Simulation summary

the FeB-type lanthanum monosilicide (010) surface (5.9 Å thick film) was studied in PBE+D3(BJ), where its WF equals 3.01 eV.

the ordered Hf0.5Ti0.5Si (010) surface in P2_1/m (7.4 Å thick film) was studied in optB86b-vdW, where its WF equals 3.96 eV.

Within LDA, a nanosheet of B2CTe in R3m (4 layers thick) (remark: doubtful) is found to have a WF of 3.18 eV.

Within PBE+rVV10L, a nanosheet of α-argentic fluoride in Pbca (2 layers thick) is found to have a WF of 6.96 eV.

The (110) surface of ZrTiSi4 in F222 (8.6 Å film) was studied in PBE, where its WF equals 3.98 eV.

A neutral antimony-on-tellurium antisite (SbTe) (3-fold site) in a sheet of AsSbSTe2 (with +1.6% equibiaxial in-plane strain applied to a 35-atom cell) was studied in PBE+D3 (remark: doubtful), where its WF equals 5.71 eV.

the TiVSi4 (010) surface in Amm2 (6.9 Å thick film) was studied in PBE, where its WF equals 4.58 eV.

The (11-20) surface of TiCrC2 in R-3m (4.4 Å film) was studied in r2SCAN+rVV10, where its WF equals 4.38 eV.

Within LDA, the manganese monotelluride (11-20) surface in P6_3/mmc (4.0 Å thick film) is found to have a WF of 4.35 eV. Experimentally, MnTe (P63mc) has a work function of 4.2 eV (film, UPS).

The (10-11) surface of hcp Cu in P63/mmc (9.8 Å film) was studied in PBEsol, where its WF equals 4.69 eV. As measured, Cu (phase not stated) has a work function of 4.48 eV (approximate, surface state affects value, photoelectric threshold).

the W4Re (0001) surface in R-3m (4.5 Å thick film) was studied in PBE, where its WF equals 3.91 eV.

Within PBEsol, the Sc3Al (111) surface in Pm-3m (5.1 Å thick film) is found to have a WF of 3.81 eV.